We ran r2SCAN on V8ThLu7O24 (Pm) and found that its mass density is 8.43 g/cm3, its energy above the lowest-energy combination of other phases is 18 meV atom⁻¹, its cohesive energy is 6.82 eV atom⁻¹ and its DOS at the Fermi level is 0.17 per eV per atom. When the (100) surface of Bi2In4S9 (P21/m) is calculated with r2SCAN+rVV10, the γ_surf is 0.5 J m⁻². We ran r2SCAN on monoclinic NbAlO4 and found that its theoretical Eg is 4.0 eV. Measurements on TaVO5 (Pnma) find a volume of 16.19 Å³/atom (diffraction). We ran r2SCAN+rVV10 on TaVO5 (Pnma) and found that its V/N is 16 Å^3/atom. When ordered ZnGe0.5Si0.5N2 (I-4) is calculated with a hybrid's calculation of manganese's light (HSE06 ΔSCF on r2SCAN+U's structure, scaled to measurement), the Eem(Mn²⁺) is 1.96 eV. We ran r2SCAN on V3ON3 (I-4) (treated as non-magnetic) and found that its theoretical Eg is 0.0 eV. We ran r2SCAN on a neutral N vacancy in TiVRe10N6 (P3m1) and found that its total magnetic moment change ΔM upon vacancy formation is 0.00 μ_B. When CoRb2Te3O12 (R-3m) is calculated with r2SCAN+U, the V/N is 14 Å^3/atom. We ran r2SCAN on GaCu3 (I4/mmm) (element: Cu) and found that its average screening-induced shift of the copper 2p3/2 level is 0.06 eV. We ran r2SCAN on Ta2CsSe4 (Pmmn) and found that its V/N is 28 Å^3/atom. When Rb5Mn2O12 (P-1) is calculated with r2SCAN, the magnetic moment per atom is 0.0 μB per atom. We ran r2SCAN+rVV10 on InCdAsTe (R3m) and found that its shear modulus of elasticity is 20 GPa and its Young modulus is 52 GPa. When MnS (F-43m) is measured, the formation enthalpy is -47.6 kcal/mol (β, sphalerite, 298 K). When beta-MnS (F-43m) is calculated with HSE06, the formation energy is -1.2 eV atom⁻¹. We ran r2SCAN on the (101) surface of BaRhPdInPb (P4/nmm) and found that its γ_surf is 0.8 J m⁻². We ran r2SCAN on an interstitial hydrogen atom in Cu2ZrGe2 (I4/mmm) and found that its single-atom hydrogen binding energy in the host is -1.04 eV, its ΔV on adding one H atom is 5.1 Å^3 and its H-induced change in net cell magnetic moment (one atom added) is 0.00 μ_B. When Al2MgTe4 (Pc) is calculated with r2SCAN+rVV10, the compression modulus is 30 GPa. When Nb2Ti6N8Te (Cmmm) is calculated with r2SCAN, the V/N is 13 Å^3/atom. We ran r2SCAN on Ru2PaGe2 (I4/mmm) and found that its formation energy is -0.6 eV atom⁻¹. We ran HSE06 on K3NaZn12O14 (Pm) and found that its theoretical smallest direct gap is 2.23 eV. We ran r2SCAN on the (2 2 1) Al4Ga7AgTi4 surface (P4/mmm) and found that its γ_surf is 1.0 J m⁻². We ran r2SCAN on ordered Mn2Ge0.5Si0.5 (P4mm) and found that its energy above the lowest-energy combination of other phases is 39 meV atom⁻¹ and its DOS at the Fermi level is 0.40 per eV per atom. We ran r2SCAN+U on MoK3O5 (P63mc) and found that its mass density is 2.77 g/cm3 and its energy above the lowest-energy combination of other phases is 70 meV atom⁻¹. When RbKHfO4 (P21/c) is calculated with HSE06, the theoretical Eg is 5.5 eV. We ran r2SCAN on the (1 1 0) Os4Ta3Li surface (Im-3m) and found that its γ_surf is 3.0 J m⁻².